{"compound": "trirutile-type LiV2F6", "method": "r²SCAN", "DOS at E_F [per eV per atom]": 0.31}
{"compound": "B2 ScCo", "method": "GGA-PBE", "largest atomic magnetic moment [μB]": 0.46, "saturation magnetisation μ_0M_s [T]": 0.00, "modulus of the electron spin polarization P(E_F) [%]": 0.0, "FM stabilisation energy against the most favourable competing order [meV per magnetic atom]": -5.1}
{"compound": "cubic calcium metagermanate perovskite", "method": "r2SCAN+rVV10", "heat of formation [eV/atom]": -2.5, "experiment": "CaGeO3 (P-1): formation enthalpy = -1280 kJ/mol (298 K, thermochemical tables)"}
{"compound": "Sr2BC2N2(CN)", "space_group": "P1", "method": "r²SCAN", "heat of formation [eV/atom]": -0.4}
{"compound": "HfCu2Si2", "space_group": "I4/mmm", "system": "(114) surface", "method": "r²SCAN", "surface energy σ [J m⁻²]": 1.5}
{"compound": "VBr2Cl", "space_group": "Fddd", "method": "r²SCAN", "D_calc [g/cm3]": 3.72, "ΔE vs. competing phases [meV/atom]": -21, "cohesive energy E_c [eV/atom]": 3.49}
{"compound": "Rb2PtHg", "space_group": "Fm-3m", "method": "r²SCAN", "D_calc [g/cm3]": 7.09, "cohesive energy E_c [eV/atom]": 1.93}
{"compound": "Y2ZnTe4", "space_group": "No. 227", "method": "HSE06+D3", "calculated E_g^dir [eV]": 0.22, "D_calc [g/cm3]": 5.63}